First-principles data

PET-OMAD-S (machine-learned potential) predicts that TiWN2 in P-6m2 (at 2 GPa) has a volume of 10 A^3/atom.
DFT-PBE predicts that Sn2Ag5Pd in Pmm2 has a volume of 19 A^3/atom.
RPBE predicts that MgGeN2 in P3m1 (remark: doubtful: the gap is so narrow that the bands may be crossed or inverted) has a calculated minimum direct energy gap of 0.105 eV. As measured, MgGeN2 (Pna21) has a band gap of 4.28 eV (film, optical transmittance).
DFT-PBE gives AlNi2As in Pmc21 (biaxial ε∥ = -1%, (010) plane) an electronic density of states near the Fermi level (within about 0.2 eV) of 0.382 states/eV per atom, a strain energy of 1.472 meV per atom and a mean in-plane stress (negative in compression) of -1.760 GPa.
rSCAN predicts that GeHfO4 in Cmmm has an enthalpy of formation of -2.7 eV/atom.
DFT-PBEsol gives Nb3HfO8 in Pmmm an enthalpy of formation of -2.8 eV/atom.
DFT-PBEsol gives Ga2Sc2YN5 in R-3m (lattice parameters set to YSc2In2N5 values) a mean nearest-neighbour (NN) spacing of 2.292 Å and a mean distance between the gallium site and the 6 closest atoms of 2.267 Å.
MACE-MPA-0 (machine-learned potential) predicts that W3Cu2Al4 in C222 has an enthalpy of formation of 0.2 eV/atom.
DFT-PBEsol gives Ti3MoGe4 in R3 a density of 7.060 g/cc, a mean nearest-neighbour (NN) spacing of 2.562 Å, an a of 7.104 Å, a cell parameter along the c axis of 8.557 Å and a mean distance between the titanium site and the 13 closest atoms of 2.862 Å.
PW91 predicts that LaB2 in I4/mmm (remark: without LO-TO splitting) has a highest phonon wavenumber at q = 0 (without LO–TO splitting) of 1093 cm⁻¹.
SevenNet-l3i5+D3(BJ) (machine-learned potential) gives cubic perovskite CdKF3 (external pressure of 12 GPa) a volume of 15 A^3/atom. When CdKF3 (Pnma) at ambient pressure is measured, the volume is 16.13 Å³/atom (diffraction).
DFT (r2SCAN) gives ZrN in P63/mmc (uniaxial [0001] strain of +1%, laterally clamped) (remark: doubtful) a mean Fermi speed of 4.614 10⁵ m/s.